First-principles data

Compound; Symmetry; System; Method; Remark; Result; lab value
Sn5S6Se4; Cm, No. 8; In atom occupying a Sn lattice site (next to 6 S), 1 out of 10; rVV10; doubtful: it relaxed to a cell whose proportions differ from the given one's by over 8%; "theoretical maximum bandgap in the neighbourhood of the Fermi energy 0.445 eV; theoretical energy separation between the highest filled and lowest empty states 0.000 eV"; undoped SnS1.2Se0.8 (alloy, P-3m1): band gap = 1.71 eV (300 K, piezoreflectance)
Cd2Hg3ZnSe6; P3m1, No. 156; neutral interstitial Li atom, 36-atom supercell; HSE06; -; "theoretical maximum bandgap in the neighbourhood of the Fermi energy 0.518 eV; theoretical energy separation between the highest filled and lowest empty states 0.000 eV"; -
chalcopyrite CdSiAs2; -; Ir atom occupying a Cd lattice site, 1 out of 10; HSE06; -; "theoretical maximum bandgap in the neighbourhood of the Fermi energy 0.695 eV; theoretical energy separation between the highest filled and lowest empty states 0.000 eV"; undoped CdSiAs2 (I-42d): band gap = 1.6 eV
Al2SiS; I-42d, No. 122; Se atom occupying a S lattice site, 25% Se doping; r2SCAN+rVV10; -; "theoretical maximum bandgap in the neighbourhood of the Fermi energy 1.323 eV; theoretical energy separation between the highest filled and lowest empty states 1.323 eV"; -
InYAl2N4; P3m1; Ge substituting for Al (site 1 of 2), under +3% of biaxial strain in the (0001) plane (on the ordered crystal's own axes), 1 in 8; PBEsol; -; "theoretical maximum bandgap in the neighbourhood of the Fermi energy 1.001 eV; theoretical energy separation between the highest filled and lowest empty states 0.000 eV"; -
Cs2Li3I5; C2/m, No. 12; Te atom occupying an I lattice site (3-fold site), 6.67% Te doping; HSE12; -; "theoretical maximum bandgap in the neighbourhood of the Fermi energy 2.681 eV; theoretical energy separation between the highest filled and lowest empty states 1.968 eV; net μ_spin per cell 1 μB; maximum spin magnetic moment on a single atom 0.577 μB"; -
chalcopyrite CuBS2; -; Re atom occupying a Cu lattice site, 10% Re doping; sX-LDA; -; "theoretical maximum bandgap in the neighbourhood of the Fermi energy 1.136 eV; theoretical energy separation between the highest filled and lowest empty states 1.136 eV; net μ_spin per cell 2 μB"; CuBS2 (I-42d): optical gap = 3.61 eV (at an unstated temperature, by diffuse reflectance, on a powder)
CsCdAs3O6; R3, No. 146; F atom occupying an O lattice site (next to 1 As), 8.33% F doping; PBEsol; -; "theoretical maximum bandgap in the neighbourhood of the Fermi energy 1.726 eV; theoretical energy separation between the highest filled and lowest empty states 0.000 eV"; -
InAl5P4As2; Pm, No. 6; -; PBEsol; -; "theoretical maximum bandgap in the neighbourhood of the Fermi energy 1.302 eV; theoretical energy separation between the highest filled and lowest empty states 1.302 eV"; -
Mg2AgInS4; I-42m, No. 121; Bi atom occupying a S lattice site, 12.5% Bi doping; LDA; -; "theoretical maximum bandgap in the neighbourhood of the Fermi energy 0.326 eV; theoretical energy separation between the highest filled and lowest empty states 0.000 eV"; -
rhombohedral BiAlO3; -; Li atom occupying a Bi lattice site, 1 out of 8; r²SCAN; -; "theoretical maximum bandgap in the neighbourhood of the Fermi energy 3.708 eV; theoretical energy separation between the highest filled and lowest empty states 0.000 eV"; -
Ba2GeTe2F2; P-4m2, No. 115; -; PBEsol; -; "theoretical maximum bandgap in the neighbourhood of the Fermi energy 0.619 eV; theoretical energy separation between the highest filled and lowest empty states 0.619 eV"; -
GaAlNP; Pmn21; Mn substituting for Al, 12.5% Mn; HSE06; -; "theoretical maximum bandgap in the neighbourhood of the Fermi energy 0.441 eV; theoretical energy separation between the highest filled and lowest empty states 0.441 eV; net μ_spin per cell 4 μB; maximum spin magnetic moment on a single atom 3.741 μB"; -
scheelite-type ScVO4; I41/a, No. 88; Sb atom occupying a Sc lattice site, 1 out of 4; HSE06; -; "theoretical maximum bandgap in the neighbourhood of the Fermi energy 2.601 eV; theoretical energy separation between the highest filled and lowest empty states 2.601 eV"; undoped ScVO4 (I41/amd): optical gap = 3.49 eV (77 K, lowest band of the luminescence excitation spectrum)
CdI2-type SiS2; P-3m1; Mo substituting for Si, 1 in 9; optB86b-vdW+SOC; doubtful; theoretical maximum bandgap in the neighbourhood of the Fermi energy 0.411 eV; -
B1 CaO; -; -; r2SCAN0; -; "theoretical maximum bandgap in the neighbourhood of the Fermi energy 6.418 eV; theoretical energy separation between the highest filled and lowest empty states 6.418 eV"; band gap = 7.0 eV